Formula; Symmetry; Case; Method; Remark; Result; experiment
BaS2Th; R-3m; -; r²SCAN; -; net spin moment 0.00 Bohr magnetons per atom; -
NScTa; P4/nmm; -; r²SCAN; -; E_f -1.30 eV per atom; -
pyrochlore In2Mn2O7 (331); -; -; r²SCAN; may be polar; surface energy σ 1.59 J m⁻²; -
BIr6Y2; Fm-3m; -; r²SCAN; -; net spin moment 0.00 Bohr magnetons per atom; -
CuBeGaSe3; Cm; (010) surface; r²SCAN; -; valence band maximum below the vacuum level 5.35 eV; -
Hf2ZrO6; P42/nmc; (102) surface, against: GaN; band alignment (HSE06, as a correction to r²SCAN); about 0.6 eV more on a face of like energy; HSE06 VBO for holes coming from GaN 1.23 eV; -
Nb2O7Sr2; P2_1; -; r²SCAN; -; volume 13.8 Å³ per atom; Nb2O7Sr2 (Cmc21): volume = 13.58 Å³/atom (diffraction)
F7KZnZr; Cmcm; -; HSE06; -; calculated energy band gap 8.28 eV; -
Cr3Fe2O12; P-1; -; r²SCAN+U; -; E_f -1.61 eV per atom; -
Ag4Ru4O13; P2/c; -; r²SCAN; -; calculated energy band gap 0.00 eV; -
BiLaO4 (11-1); P2/c; -; r²SCAN; -; surface energy σ 0.70 J m⁻²; -
ScTlB; R-3m; -; r²SCAN; -; "shear modulus μ 57 GPa; E 142 GPa"; -
NbO2; I4_1/amd; -; r²SCAN; -; "density 5.85 g/cm^3; signed distance to the hull of all other phases (positive above) 72 meV/atom; cohesive energy 6.76 eV per atom; electronic DOS g(EF) 0.24 per eV per atom"; NbO2 (tetragonal, I41/a): density = 5.9 g/cm³ (theoretical density), cohesive energy = 6.9272 eV per atom (0 K)
Li2Y14SnSi15; Pmm2; -; r²SCAN; -; volume 21.7 Å³ per atom; -
CaCu2Si2 (102); I4/mmm; -; r²SCAN; -; surface energy σ 1.26 J m⁻²; -
AlFe4Ir3 (010); P2_1/m; slab: large; r²SCAN; -; O adsorption energy (r2SCAN) -0.94 eV; -